In the lab, unstrained K2PdBr4 (P4/mmm) shows a volume of 33.79 Å³/atom (diffraction). With DFT (LDA), we obtain for K2PdBr4 (potassium tetrabromopalladate(II)) in P4/mmm (under uniaxial strain of +2% in the [001] direction) a cell volume per atom of 30.6 Å3/atom.
With DFT (LDA), we obtain for half-Heusler MgPtSb in F-43m a density of states N(E) averaged over approximately E_F ± 0.2 eV of 0.407 states/eV per atom and an average Fermi velocity of 8.119 10⁵ m/s.
With DFT (PBEsol), we obtain for PtCu2Al in Fm-3m a lowest optical-branch frequency at the BZ center (negative for an imaginary mode) of 165.9 cm-1.
Experiment gives YCd (Pm-3m) a volume of 25.72 Å³/atom (diffraction). Calculations on YCd in Pm-3m with DFT (LDA) yield a cell volume per atom of 24.1 Å3/atom.